Computed values

Within DFT (PBEsol), rock-salt BaS in Fm-3m (remark: without LO-TO splitting) is found to have a maximum zone-center phonon frequency (no LO-TO splitting) of 147 cm⁻¹. As measured, BaS (Fm-3m) has a highest zone-centre phonon of 150 cm⁻¹ (infrared reflection TO mode). Within DFT (PBEsol), Bi2ZrWO8 in #5 (under biaxial strain of -1.2% in the (010) plane) is found to have a calculated E_gap of 1.96 eV. Within DFT (PBE), scandium arsenide (ScAs) in #216 (remark: doubtful: it includes the strain energy of another functional's geometry) is found to have a heat of formation of -0.87 eV per atom. When ScAs (Fm-3m) is measured, the formation enthalpy is -268 kJ/mol (298 K, thermochemical tables). ordered MoS1.25Se0.75 in #156 (under biaxial strain of +2% in the (0001) plane) was studied in PET-MAD-S 1.6+D3(BJ) (machine-learned potential), where its volume per atom equals 19.4 Å^3/atom.